First-principles data

DFT-PBEsol predicts that a neutral Zn vacancy in ordered ZnS0.5Se0.5 in P-4m2, no. 115 (calculated in a cell of 32 atoms) (remark: doubtful: the moment doesn't fit the electron count, so bands are partly filled on this k-mesh) has a net spin magnetization integrated over the cell of 0.883 μB and a maximum site-projected spin moment of 0.096 μB.

DFT-PBEsol predicts that a neutral Kr interstitial in Sn2Si3C4Ge in Cm (30-atom cell) has a N(E) within ~0.4 eV of EF of 0.132 states/eV per atom.

DFT-PBEsol predicts that the (110) surface of TiGeSi in Fdd2 (10.6 Å film) has a work function φ of 4.31 eV.

DFT (LDA) predicts that a neutral S vacancy (site 1 of 3) in ordered Cd0.5Zn0.5S0.75Se0.25 in Pm, no. 6 (32 atoms per supercell, pure elements as reference) (remark: doubtful: it includes the strain energy of another functional's geometry) has a formation energy E_f of 2.86 eV.

DFT-PBE predicts that Bi substituting for Si (site 1 of 3) in SnSiGe2 in Pm (1 in 6) has a lattice constant a of 7.349 Å, a b-axis length of 4.246 Å, a c-axis lattice parameter of 10.33 Å, a mean dopant-site bond length (CN = 4) of 2.771 Å and a volume change per atom of 4.652 %.

DFT-PBE gives ordered Mg0.5Zn0.5O (11-20) in P3m1, no. 156 (8.2 Å thick film) a calculated bandgap energy of 2.10 eV. Experiment gives Mg0.5Zn0.5O (alloy) a band gap of 4.5 eV (film, metastable solid solution).

PET-OMAD-S (machine-learned potential) gives CuZr2Sb3 in P-4m2, no. 115 an atomic volume of 21.4 Å3/atom. Experiment gives CuZr2Sb3 (P-4m2) a volume of 22.51 Å³/atom (diffraction).

HSE06@PBE gives a sheet of Sb4Se3Te3 in Pm (2 layers) a calculated smallest direct gap of 0.752 eV.

DFT (LDA) predicts that a 2D sheet of CdI2-type PtSe2 (5-layer slab) has a work function φ of 5.02 eV.

HSE06@PBE predicts that the (001) surface of monoclinic ZrO2 in P21/c (5.3 Å film) has an electron affinity (EA) of 2.45 eV. As measured, ZrO2 (phase not stated) has an electron affinity of 2.5 eV.

DFT-PBE predicts that TiRh (11-20) in R-3m, no. 166 (10.2 Å thick film) has a N(E) within ~0.2 eV of EF of 1.061 states/eV per atom.

AM05 gives a (010)-oriented slab of TiSi (~8 Å thick, outermost Ti replaced by Mo) a N(E) within ~0.2 eV of EF of 0.852 states/eV per atom and a maximum site-projected spin moment of 0.000 μB.